First-principles data

crystal, symmetry, case, observed, functional, V/N [A^3/atom]
BeMg3Hg3S7, R3m, -, -, GGA-PBE, 23.9
RhCo11, Pmm2, +1.5% biaxial strain in the (100) plane, -, MACE-MPA-0 (machine-learned potential), 11.5
zinc blende AlAs, "F-43m, no. 216", P = 3 GPa, AlAs (F-43m) at ambient pressure: volume 22.67 Å³/atom (diffraction), MS2, 22.1
SnGeSiN4, "Cm, no. 8", "biaxial ε∥ = -0.5%, (001) plane", -, GGA-PBEsol, 10.4
ordered GeSe0.5S0.5, "P4/mmm, no. 123", -, -, GGA-PBE, 21.4
Pb2NiN2 (lead nickel nitride), "I4/mmm, no. 139", P = 8 GPa, -, rev-vdW-DF2, 15.4
wurtzite GaN, P63mc, -, volume 11.52 Å³/atom (diffraction), rVV10, 11.9
CsCl-type ScCd, -, -, -, optB88-vdW, 21.8
InAl3P4, R3m, -0.75% biaxial strain in the (10-10) plane, -, GFN1-xTB (tight binding), 22.5
CdZnGa4O8, C2/m, -, -, GFN1-xTB (tight binding), 11.5
ordered GaP0.2As0.8, "Cm, no. 8", -, -, MACE-MPA-0 (machine-learned potential), 23.0
GaAl2PAs2, "P3m1, no. 156", -1.5% [0001] uniaxial strain, -, r²SCAN, 21.8